Simulation summary

Calculations on bcc Fe (Im-3m) with MS2 yield an a-axis lattice constant of 2.789 Å. Experimentally, Fe (Im-3m) has a = 2.87 Å (α).
Calculations on CeCo₃B₂ (P6/mmm) with PBE+D3 yield an a-axis lattice constant of 4.991 Å and a c-axis length of 2.988 Å. In experiments on it, a = 5.061, c = 3.038 Å (diffraction).